Computed values

compound & symmetry & theory & remark & result & measured \\
\hline
Hf₂Nb₂CoNiGe₄ & Cm & PET-OMat-S (machine-learned potential) & - & G_VRH 72.91 GPa; Hill-averaged Young's modulus 190.6 GPa; highest Γ-point phonon frequency of the simulation cell 325.8 cm-1; energy of mixing ΔE_mix (reference states: HfNbNiGe₂ and HfNbCoGe₂, both in space group C2/m) 0.010 meV atom⁻¹; Hill-averaged Poisson ratio 0.307; aggregate compressional wave velocity V_P 5.142 km s⁻¹ & - \\
Zn₃SeTe₂ & P6₃mc & Stillinger-Weber (force field) & - & G_VRH 28.32 GPa; Hill-averaged Young's modulus 74.79 GPa; C11 113.6 GPa; C12 55.32 GPa; C13 45.35 GPa; C33 107.5 GPa & - \\
Sc2TaNbO8 & Immm & MACE-MPA-0 (machine-learned potential) & - & G_VRH 86.30 GPa; Hill-averaged Young's modulus 223.2 GPa; highest Γ-point phonon frequency of the simulation cell 762.6 cm-1; Hill-averaged Poisson ratio 0.293; aggregate compressional wave velocity V_P 7.282 km s⁻¹; isotropic aggregate V_S 3.939 km s⁻¹ & - \\
Co2Ga2Ge & P-3m1 & MACE-MPA-0 (machine-learned potential) & - & G_VRH 65.42 GPa; Hill-averaged Young's modulus 169.2 GPa; C11 216.2 GPa; C12 97.85 GPa; C13 88.15 GPa; C33 249.7 GPa & - \\
CoPtNi₃ & R3m & PET-OMat-S (machine-learned potential) & - & G_VRH 96.18 GPa; Hill-averaged Young's modulus 250.2 GPa; C11 375.7 GPa; C12 150.6 GPa; C13 117.9 GPa; C33 364.3 GPa & - \\
rutile TiO₂ & - & r2SCAN & - & G_VRH 119.7 GPa; Hill-averaged Young's modulus 306.9 GPa; C11 291.2 GPa; C12 198.3 GPa; C13 165.3 GPa; C33 517.1 GPa & shear modulus = 111.5 GPa (polycrystal, 298 K, density 4250 kg/m3, read from graph), Young's modulus = 283 GPa (rutile, ceramic), C11 = 271.43 GPa (rutile, single crystal, 298 K), C12 = 176.6 GPa (rutile), C13 = 149.57 GPa (rutile, single crystal, 298 K), C33 = 484 GPa (single crystal, 300 K) \\
Ta₄Mo₃Ir & Pmmm & PBEsol & - & G_VRH 106.1 GPa; Hill-averaged Young's modulus 280.3 GPa; Hill-averaged Poisson ratio 0.321 & - \\
FeCo4 & P-3m1 & PET-OMat-S (machine-learned potential) & - & G_VRH 65.21 GPa; Hill-averaged Young's modulus 140.1 GPa; C11 200.2 GPa; C12 72.70 GPa; C13 -31.21 GPa; C33 123.3 GPa & - \\
Hg₃Zn₃S₄Te₂ & Cm & Stillinger-Weber (force field) & - & G_VRH 26.90 GPa; Hill-averaged Young's modulus 71.82 GPa; highest Γ-point phonon frequency of the simulation cell 417.6 cm-1; Hill-averaged Poisson ratio 0.335; aggregate compressional wave velocity V_P 4.088 km s⁻¹; isotropic aggregate V_S 2.036 km s⁻¹ & - \\
Sc₃InS₆ & R3 & MACE-MPA-0 (machine-learned potential) & - & G_VRH 29.91 GPa; Hill-averaged Young's modulus 79.35 GPa; C11 114.5 GPa; C12 60.84 GPa; C13 53.92 GPa; C33 120.2 GPa & - \\
CdHg₂S₃ & Imm2 & Stillinger-Weber (force field) & - & G_VRH 29.33 GPa; Hill-averaged Young's modulus 76.64 GPa; Hill-averaged Poisson ratio 0.306; aggregate compressional wave velocity V_P 3.947 km s⁻¹; isotropic aggregate V_S 2.086 km s⁻¹; Debye temperature from elastic wave velocities 237.3 K & - \\
MgMnSi & P4/nmm & MACE-MPA-0 (machine-learned potential) & - & G_VRH 45.15 GPa; Hill-averaged Young's modulus 114.5 GPa; C11 127.9 GPa; C12 57.71 GPa; C13 58.68 GPa; C33 133.5 GPa & - \\
Co5Cu2Al7 & P4/mmm & SevenNet-l3i5 (machine-learned potential) & - & G_VRH 58.58 GPa; Hill-averaged Young's modulus 156.7 GPa; C11 220.9 GPa; C12 143.0 GPa; C13 140.9 GPa; C33 174.4 GPa & - \\
Sc₂CF₂ & R3̄m & SevenNet-l3i5+D3(BJ) (machine-learned potential) & - & G_VRH 38.48 GPa; Hill-averaged Young's modulus 98.50 GPa; C11 236.4 GPa; C12 77.20 GPa; C13 48.23 GPa; C33 52.42 GPa & - \\
Ca₂Pt₃InAl₄ & P4̄m2 & PET-OMat-S (machine-learned potential) & - & G_VRH 23.59 GPa; Hill-averaged Young's modulus 65.00 GPa; C11 107.6 GPa; C12 72.09 GPa; C13 77.54 GPa; C33 137.8 GPa & - \\
Mg₃Au₂In₄ & C2/m & MACE-MPA-0 (machine-learned potential) & doubtful: it relaxed to a cell whose proportions differ from the given one's by over 8% & G_VRH 8.73 GPa; Hill-averaged Young's modulus 24.48 GPa; highest Γ-point phonon frequency of the simulation cell 239.0 cm-1; Hill-averaged Poisson ratio 0.402; aggregate compressional wave velocity V_P 2.695 km s⁻¹; isotropic aggregate V_S 1.091 km s⁻¹ & - \\